Calculated properties

Formula, Space group, System, Theory, Result, observed
TaWNb₂P₄, No. 42, -, HSE06, calculated band gap 0.00 eV, -
mercuric telluride, No. 216, (110) plane strained biaxially by +1.5%, PBEsol+SOC, volume 35.0 Å³/atom, unstrained HgTe (F-43m): volume = 33.50 Å³/atom (diffraction)